YGaO₃ (space group R3̄c) / WC / hole effective mass (harmonic mean over directions): 1.088 m₀
YPdRhGe2 (space group I-4m2) / DFT (PBEsol) (remark: without LO-TO splitting) / highest Γ-point phonon frequency: 275 cm-1
BaRhGeSi₂ (space group I4mm) / hybrid DFT (HSE06) / mean atomic volume: 19.7 Å^3/atom
AlB2-type NbB₂ (space group P6/mmm), +0.8% (101̄0) biaxial strain / rev-vdW-DF2 / DOS near E_F (about ±0.2 eV): 0.357 states/eV per atom / Fermi-surface average of v_F: 8.048 10⁵ m/s / strain energy per atom: 2.272 meV per atom / direction-averaged in-plane stress σ_ip (positive for tension): 4.815 GPa
alpha-Bi₂SeO₅, +3% (001) biaxial strain / r²SCAN+D3(BJ) / strain energy per atom: 6.756 meV per atom / direction-averaged in-plane stress σ_ip (positive for tension): 2.075 GPa
LiRuPdIn (space group F4̄3m) / PBEsol+DMFT / maximum long-time d-shell magnetic moment in the paramagnetic phase: 0.383 μB / largest instantaneous d-shell magnetic moment: 1.515 μB / quasiparticle mass renormalization: 1.389
In₃GaSe₂S₂ (space group R3m), (0001) biaxial strain, ε_∥ = +2%, ε_⊥ = 0 / r²SCAN+D3(BJ) / lowest zone-center optical phonon frequency (negative if imaginary): 17.70 cm-1
ZnCo₂Ga (space group Fm3̄m) / hybrid DFT (HSE06) / lowest zone-center optical phonon frequency (negative if imaginary): 224.1 cm-1
Pt4AgTiCu4 (space group Pmmm), -4.5% biaxial strain in the (100) plane, other dimensions held / DFT (PBEsol) / DOS near E_F (about ±0.2 eV): 0.467 states/eV per atom / strain energy per atom: 92.43 meV per atom / direction-averaged in-plane stress σ_ip (positive for tension): -27.09 GPa
Ba4Po3Te (space group Pm-3m) / optPBE-vdW / E_form: -1.72 eV atom⁻¹
HgNi (space group Pm-3m), -2.25% biaxial strain in the (001) plane / HISS / mean atomic volume: 14.9 Å^3/atom [observed: unstrained HgNi (P4/mmm): volume = 13.99 Å³/atom (diffraction)]
ε-Ti₂N (space group P4₂/mnm) / DFT (r2SCAN) / mean atomic volume: 12.3 Å^3/atom [observed: volume = 12.37 Å³/atom (diffraction)]